First-principles data

When CdAl2Se4 (I-4) is measured, the band gap is 3.07 eV (single crystal, 85 K, transmittance and reflectance). At the DFT (PBE) level, CdAl2Se4 (Fd-3m) shows a calculated smallest valence-to-conduction band gap at the same k-point of 1.285 eV.